SnS2 (tin disulfide) (I-42d, no. 122), -3% biaxial strain in the (100) plane
functional: HSE06@PBE
calculated band gap: 2.52 eV
lab value: unstrained SnS2 (2H): band gap = 2.18 eV

alpha-lithium aluminate, at 12 GPa
functional: PBE+D3
calculated band gap: 7.08 eV

ordered W0.25Mo0.75 (C2/m, no. 12)
functional: r2SCAN
calculated band gap: 0.00 eV

La2PbSnO6 (R-3, no. 148), -1% biaxial strain in the (0001) plane
functional: HSE06
calculated band gap: 3.45 eV

Pb2ZrTiO6 (PZT 50/50) (Pmm2, no. 25), -1.5% biaxial strain in the (001) plane
functional: PBEsol
calculated band gap: 2.28 eV

Al3As2Sb (P3m1)
functional: PBE+D3(BJ)
calculated band gap: 0.75 eV

LiTaO3 (lithium tantalate) (C2/c, no. 15), -1% biaxial strain in the (100) plane
functional: PBE0@PBE
calculated band gap: 6.74 eV
lab value: unstrained LiTaO3 (R3c): band gap = 4.64 eV (optical absorption edge)

ordered Hf0.25Ti0.75O2 (Cmmm, no. 65), +0.75% biaxial strain in the (010) plane
functional: PBE
calculated band gap: 1.85 eV

Zn2NCl (P3m1)
functional: HSE06
calculated band gap: 1.11 eV
lab value: Zn2NCl (Pna21): band gap = 3.21 eV

cubic perovskite lanthanum aluminate, at 6 GPa
functional: HSE06
calculated band gap: 5.01 eV
lab value: LaAlO3 (perovskite, R-3c) at ambient pressure: band gap = 5.6 eV

SnGeO2, sheet, -1.2% uniaxial strain along a shortest lattice vector
functional: HSEsol
calculated band gap: 3.85 eV

Mg4PbSi (R3m, no. 160)
functional: vdW-DF-cx
calculated band gap: 0.00 eV

BiBr (bismuth monobromide) (C2/m, no. 12)
functional: GW (G0W0 from PBE)
remark: doubtful: the step to a band edge, which was taken from another method's bands, may not hold here
calculated band gap: 1.31 eV

ordered Sn0.5Si0.5O2 (P-3m1, no. 164)
functional: HSE06
calculated band gap: 3.57 eV

CoFeB (Ima2, no. 46), +1.6% biaxial strain in the (001) plane
functional: PBE
calculated band gap: 0.00 eV

Sn3SiGe4 (R3), -1% biaxial strain in the (0001) plane
functional: PBE
calculated band gap: 0.00 eV